DFT results

| crystal | space group | system | experiment | method | remark | result |
|---|---|---|---|---|---|---|
| wolframite NiWO4 | - | under uniaxial strain of +0.75% in the [001] direction | NiWO4 (P2/c): ordered moment = 2.25 μB (for Ni, by neutron diffraction, on a single crystal) | DFT-PBEsol | - | largest spin moment on one atom 1.540 μB; energy relative to the unstrained cell 0.391 meV/atom; uniaxial stress, positive in tension 1.783 GPa |
| Mg2GeHfO6 | R3 | - | - | DFT-PBEsol | doubtful | hole mass (harmonic mean over directions) 1.674 m_e |
| tetragonal GeS2 | I-42d | - | GeS2 (phase not stated): band gap = 3.4 eV | HSE06@PBE | - | computed band gap 3.28 eV |
| ordered AlTe0.5Se0.5 | R3m | - | - | PET-MAD-S 1.6+D3(BJ) (machine-learned potential) | - | elastic constant C44 8.60 GPa; Poisson's ratio (Hill average) 0.232 |
| Co3RhAl4 | Im-3m | biaxially strained by -2.25% in the (110) plane | - | PET-OMAD-S (machine-learned potential) | - | energy relative to the unstrained cell 15.47 meV/atom; mean in-plane stress, positive in tension -9.873 GPa |
| TaCo2Ag | P4/mmm | - | - | DFT-PBEsol | - | volume 13.2 Å³/atom |
| PtAg3 | Pm-3m | +0.75% biaxial strain in the (001) plane | - | DFT-r2SCAN | - | volume 16.7 Å³/atom |
| TaPtTe4 | P2/m | - | - | rev-vdW-DF2 | - | volume 28.5 Å³/atom |
| TaNbC | P-3m1 | biaxially strained by -1.5% in the (11-20) plane | - | DFT-PBE | - | volume 13.8 Å³/atom |
| Si3C | P-4m2 | biaxially strained by +1.2% in the (001) plane | - | r2SCAN+D3(BJ) | - | density of states within about 0.2 eV of the Fermi level 0.064 states/eV per atom |
| AlCu | R-3m | biaxially strained by -0.5% in the (10-10) plane | unstrained AlCu (C2/m): volume = 14.03 Å³/atom (diffraction) | EAM (force field) | - | volume 13.3 Å³/atom |
| Pb2SnTiO6 | Fm-3m | at 6 GPa | - | DFT-HSE06 | - | computed smallest direct gap 4.305 eV |
| K2PtH4 | I4/mmm | - | - | HSE06@PBE | - | computed band gap 3.82 eV |
| Sn2HfS6 | P-3m1 | biaxially strained by -2% in the (0001) plane | - | r2SCAN+D3(BJ) | - | volume 22.1 Å³/atom |
| ScPb2TaO6 | Amm2 | - | - | SevenNet-l3i5 (machine-learned potential) | - | volume 14.2 Å³/atom |
| ordered In0.4Sc0.6N | Immm | - | - | DFT-PBE | doubtful: it includes the strain energy of another functional's geometry | energy of formation -1.03 eV/atom |
| Y2GaIn2As | Amm2 | at 0.5 gigapascals | - | DFT-PBE | - | volume 23.3 Å³/atom |
| Nb6PtAu | Pm-3 | biaxially strained by -2.4% in the (001) plane | - | DFT-PBE | - | density of states within about 0.2 eV of the Fermi level 1.199 states/eV per atom; energy relative to the unstrained cell 29.39 meV/atom; mean in-plane stress, positive in tension -11.16 GPa |
| BaAgAs | P63/mmc | - | volume = 27.32 Å³/atom (diffraction) | MACE-MPA-0 (machine-learned potential) | - | volume 28.3 Å³/atom |
| Al2B3N5 | C2 | - | - | PET-MAD-S 1.6 (machine-learned potential) | - | energy of formation -1.22 eV/atom |
| PdIn3 | P63/mmc | - | - | DFT-PBEsol | - | energy of formation -0.09 eV/atom |
| Cu2BiSbS4 | P21/m | - | - | DFT-PBE | - | shortest distance from Bi to its first shell of neighbours 2.592 Å; longest distance from Bi to its first shell of neighbours 2.687 Å |
| V3Mn3Ga2N2 | P-4m2 | - | - | MACE-MPA-0 (machine-learned potential) | - | bulk modulus 145 GPa |
| LaY3O6 | Cm | under uniaxial strain of +1.6% in the [001] direction | - | DFT-PBEsol | - | longest distance from La to its first shell of neighbours 2.836 Å; mean transverse strain -0.640 % |
| NiCu3 | Cmmm | at 6 GPa | - | vdW-DF-cx | - | density of states within about 0.2 eV of the Fermi level 0.490 states/eV per atom; mean Fermi velocity 5.641 10⁵ m/s |
| AgInOS | R3m | - | - | DFT-PBEsol | - | volume 16.0 Å³/atom |
| Cu2ScGaO4 | P-3m1 | - | - | DFT-PBEsol | - | shear modulus (Hill average) 51.53 GPa; Young's modulus (Hill average) 139.4 GPa; elastic constant C11 220.8 GPa; elastic constant C12 82.43 GPa; elastic constant C13 111.9 GPa |
| BaSrTi2O6 | P4mm | +1% biaxial strain in the (110) plane | BaSrTi2O6 (alloy, Pm-3m): smallest direct gap = 3.96 eV (film, optical transmittance) | DFT-PBEsol | - | computed smallest direct gap 2.249 eV |
| HfTi5N6 | C2/m | - | - | DFT-PBEsol | - | volume 9.7 Å³/atom |
| SrAl2B2O7 | R32 | - | - | PW91 | - | mean electron mass 0.54 m_e |
| MoSiAs | P4/nmm | - | - | DFT-r2SCAN | - | bulk modulus 168 GPa |
| SrCaTa2O6 | I-42m | - | - | DFT-PBE | - | volume 13.1 Å³/atom |